Computed values

crystal & space group & system & method & remark & result & experiment \\
\hline
Ga₄SbAs₃ & Cm & +1.5% strain applied along the [001] axis & PBEsol & - & E_strain 1.713 meV atom⁻¹; uniaxial normal stress (compression negative) 1.522 GPa & - \\
h-tungsten trioxide & P6/mmm & - & PBEsol & - & computed minimum vertical band gap 1.341 eV & WO3 (P21/c): smallest direct gap = 3.5 eV (direct optical gap, photoelectrochemical) \\
BaHSeI & P63mc & - & MS-B86bl & - & ΔEf -1.25 eV atom⁻¹ & - \\
GaInPAs & Pmm2 & - & B1WC & - & computed energy gap 1.11 eV & - \\
1T-niobium diselenide & - & - & rVV10 & - & cell volume per atom 22.7 Å3/atom & NbSe2 (P-6m2): volume = 21.56 Å³/atom (diffraction) \\
ScPt5As & P4/mmm & on the lattice of ScPt5P & revTPSS & - & density of states within about 0.2 eV of the Fermi energy 0.198 states/eV per atom & - \\
CaMgCu₂As₂ & P3̄m1 & - & LDA & - & density of states within about 0.2 eV of the Fermi energy 0.066 states/eV per atom & - \\
TaNb2MoCo8 & P3m1 & at 10 GPa & rev-vdW-DF2 & - & density of states within about 0.4 eV of the Fermi energy 1.462 states/eV per atom & - \\
Pb₃MgS₄ & Pmm2 & - & r2SCAN & - & cell volume per atom 25.4 Å3/atom & - \\
C₁₀H₁₄O₄Pt & P1̄ & - & LDA & doubtful & hole conductivity effective mass (directional harmonic mean) 2.122 m₀ & - \\
Na₅InF₈ & R3̄m & input structure in space group C2/m & HSE06 & - & volumetric mass density 3.005 g/cm^3; mean NN distance 2.138 Å; a 6.607 Å; unit-cell parameter c 16.74 Å; closest interatomic contact involving indium 2.092 Å & - \\
SbTe & Fm3̄m & - & SCAN & - & ΔEf 0.00 eV atom⁻¹ & - \\
MgMn₂SSe₂ & Imm2 & at the lattice parameters of MgZn₂SSe₂ & SCAN+rVV10 & - & net spin moment 1.67 μB per atom & - \\
NbSn₂ & Fddd & - & PBEsol & - & cell volume per atom 21.9 Å3/atom & volume = 22.19 Å³/atom (diffraction) \\
V5RhGa2 & P-4m2 & - & r2SCAN & - & density of states within about 0.2 eV of the Fermi energy 0.556 states/eV per atom & - \\
Ge₂Si & I4/mcm & - & r2SCAN & - & cell volume per atom 17.6 Å3/atom & - \\
Cd₂HgTe₃ & I4/mmm & - & HSE06 & - & density of states within about 0.2 eV of the Fermi energy 0.344 states/eV per atom & - \\
HfCu4Zn & F-43m & - & vdW-DF-C09 & - & cell volume per atom 13.1 Å3/atom & - \\
HfTiNb2Se2Te6 & P1 & - & HSE06+D3(BJ) & - & density of states within about 0.4 eV of the Fermi energy 0.453 states/eV per atom & - \\
MgPb4SSe4 & I4/m & at 1.5 GPa & PBEsol & - & electron effective mass 0.19 m₀ & - \\
SnSc₆Te₁₀ & R3̄m & - & HSE06+D3 & - & computed minimum vertical band gap 1.370 eV & - \\
Fe2Co3Sn & P-3m1 & - & PBEsol & - & net spin moment 1.66 μB per atom & - \\
BaCd₂ & Imma & - & HISS & - & computed energy gap 0.00 eV & - \\
M'-lutetium tantalate & - & under biaxial strain of +1.5% in the (010) plane & r2SCAN & - & electron effective mass 2.03 m₀ & - \\